Calculated properties

r²SCAN run on GaSbO3 (R-3, rhombohedral) finished: bulk modulus = 33 GPa
r2SCAN+U run on MnSbO4 (Cmmm, orthorhombic) finished: bulk modulus = 161 GPa
r²SCAN run on TaMnGa4Al2 (P-4m2, tetragonal) finished: bulk modulus = 110 GPa
r²SCAN run on trirutile-type magnesium ditantalate finished: bulk modulus = 194 GPa; vs lab value: bulk modulus = 205.8 GPa (powder, high-pressure synchrotron X-ray diffraction)
r²SCAN run on Mg8Al16O31 (R3m, rhombohedral) finished: bulk modulus = 190 GPa
r²SCAN run on Ba8Sr8Ca7GdMo8O47N (P1, triclinic) finished: bulk modulus = 122 GPa
r²SCAN run on ScHfOs2 (Fm-3m, cubic) finished: bulk modulus = 210 GPa
r2SCAN+rVV10 run on AgCu2TaTe4 (P-42m) finished: bulk modulus = 32 GPa
r²SCAN run on Mg4NbRh4Ga (Amm2, orthorhombic) finished: bulk modulus = 105 GPa
r²SCAN run on Ni2BiTe (P-6m2, hexagonal) finished: bulk modulus = 105 GPa
r²SCAN run on TlAgCd2Se4 (I-4, tetragonal) finished: bulk modulus = 49 GPa
r²SCAN run on Sr3Pt2 (R-3, rhombohedral) finished: bulk modulus = 38 GPa
r2SCAN+U+rVV10 run on Cu2Si5O11 (P2221, orthorhombic) finished: bulk modulus = 29 GPa
r²SCAN run on Ti5Au4C4 (R-3m, rhombohedral) finished: bulk modulus = 187 GPa
r²SCAN run on AcAgO3 (Pnma) finished: bulk modulus = 97 GPa
r²SCAN run on TlCuZn6Be6S14 (R3) finished: bulk modulus = 82 GPa
r2SCAN+rVV10 run on Bi5O7I (Ibca) finished: bulk modulus = 31 GPa
r²SCAN run on CoRh2Zn (P4/mmm, tetragonal) finished: bulk modulus = 209 GPa
r²SCAN run on ThCo3 (Cmcm, orthorhombic) finished: bulk modulus = 129 GPa
r²SCAN run on Cu11ZnGa4 (Pm-3m, cubic) finished: bulk modulus = 146 GPa
r²SCAN run on Hf6Pd16Ga7 (Fm-3m, cubic) finished: bulk modulus = 171 GPa
r²SCAN run on Fe4Pt3Au (P4/mmm, tetragonal) finished: bulk modulus = 203 GPa
r²SCAN run on SrBeSi (P63/mmc) finished: bulk modulus = 59 GPa
r2SCAN+rVV10 run on Mg6Sb2Te3 (I-4m2, tetragonal) finished: bulk modulus = 39 GPa